Simulation summary

crystal & symmetry & functional & bulk modulus B0 [GPa] & lab value \\
\hline
TaMoW₂ & Fm3̄m, No. 225 & HISS & 299 & - \\
Ti₂V₂CN₃ & Imm2, No. 44 & PET-OMat-S (machine-learned potential) & 275 & - \\
NbRuBi & F4̄3m, No. 216 & DFT-LDA & 177 & - \\
WCrSi₂C₄ & P3m1, No. 156 & SevenNet-0 (machine-learned potential) & 211 & - \\
NbMoB₂ & Amm2, No. 38 & PET-OMAD-S (machine-learned potential) & 252 & - \\
YHfZr₂ & Cmmm, No. 65 & DFT (PBEsol) & 81 & - \\
AuAlSe₂ & P4₂/m, No. 84 & r2SCAN meta-GGA & 13 & - \\
Ca2GeO4 & Pbam & rigid-ion Morse (force field) & 153 & - \\
calcite-type MgCO₃ & - & r2SCAN meta-GGA & 120 & bulk modulus = 111 GPa (calcite-type rhombohedral, single crystal, single-crystal XRD under pressure) \\
ordered In₀.₆Ga₀.₄P & I4̄m2, No. 119 & PET-OMAD-S (machine-learned potential) & 69 & - \\
Zr2Ag3Ge & Pmm2 & MACE-MPA-0 (machine-learned potential) & 98 & - \\
ordered Mg₂Sn₀.₂₅Ge₀.₇₅ & Pm3̄m, No. 221 & PET-OMAD-S (machine-learned potential) & 47 & - \\